Within HSE06, monoclinic IrSn in P21/c, #14 is found to have a volume of 17.4 Å³/atom. Measurements on IrSn (P63/mmc) find a volume of 19.05 Å³/atom (diffraction).
monoclinic Rb4Te3Se in Pm, #6 (+1.5% equibiaxial strain in (001)) was studied in r²SCAN, where its volume equals 39.6 Å³/atom.
trigonal MgLaNi2Sb2 in P-3m1, #164 was studied in PET-OMat-S (machine-learned potential), where its volume equals 20.3 Å³/atom.
Mg6SnO8 in Fm-3m was studied in MACE-MPA-0 (machine-learned potential), where its volume equals 10.9 Å³/atom.